DFT results

ordered HgTe0.5S0.5 in Fmmm, #69 by r2SCAN => density 8.795 g cm⁻³, mean NN distance 2.769 Å, unit-cell edge length a 7.329 Å, lattice parameter b 8.968 Å, lattice parameter c 12.89 Å, mean distance between the Hg site and its first-shell neighbors 3.245 Å
ZnTe in F-43m, #216 by MACE-MPA-0+D3(BJ) (machine-learned potential) => volume per atom 29 A^3/atom; vs measured: volume 28.22 Å³/atom (diffraction)